Simulation summary

r2SCAN run on tetragonal Mg3Sc4Hf intermetallic (P4/mmm, No. 123) finished: cell volume per atom = 23.4 Å^3/atom
LDA run on monoclinic ordered Zr0.5Ti0.5Ta2Mo3 (C2/m, No. 12), external pressure of 5 GPa finished: electronic DOS in a window of about ±0.4 eV centered on the Fermi energy = 0.980 states/eV per atom
M08-SO run on AuGaTe2 (P1), +1% biaxial strain in the (001) plane, other dimensions held finished: calculated lowest direct band-gap energy E_dir = 2.957 eV
PET-OMat-S (machine-learned potential) run on rhombohedral Hf3Ta3Sn2 intermetallic (R32, No. 155) finished: formation energy = -0.09 eV atom⁻¹
r2SCAN run on BaSr (Fd-3m) finished: cell volume per atom = 60.1 Å^3/atom
HSE06 run on orthorhombic VTaAsP (Imm2, No. 44) finished: calculated energy gap = 0.00 eV
PBEsol0 run on CaO (calcium oxide), +2% isotropic strain within the (110) plane finished: calculated energy gap = 5.89 eV [lab value: unstrained CaO (Fm-3m): band gap 7.0 eV]
PET-OMat-S (machine-learned potential) run on cubic TiCoCuIn intermetallic (F-43m, No. 216) finished: aggregate compressional wave velocity VP = 4.721 km/s, vt (polycrystal) = 2.111 km/s, θD from the mean sound velocity = 289.9 K
PBEsol run on rhombohedral ordered Hf0.5Zr0.5RhP (R3m, No. 160) finished: εs = 21.3
TPSS run on orthorhombic Ru2GeSb (Pmc2_1, No. 26) (remark: doubtful: it includes the strain energy of another functional's geometry) finished: formation energy = -0.16 eV atom⁻¹
WC run on orthorhombic V3Mo2 intermetallic (Fmmm, No. 69) finished: electronic DOS in a window of about ±0.4 eV centered on the Fermi energy = 1.064 states/eV per atom
HSE06 run on tetragonal La4P3Se (I4/mmm, No. 139), at the lattice parameters of Y4P3Se finished: electronic DOS in a window of about ±0.2 eV centered on the Fermi energy = 0.189 states/eV per atom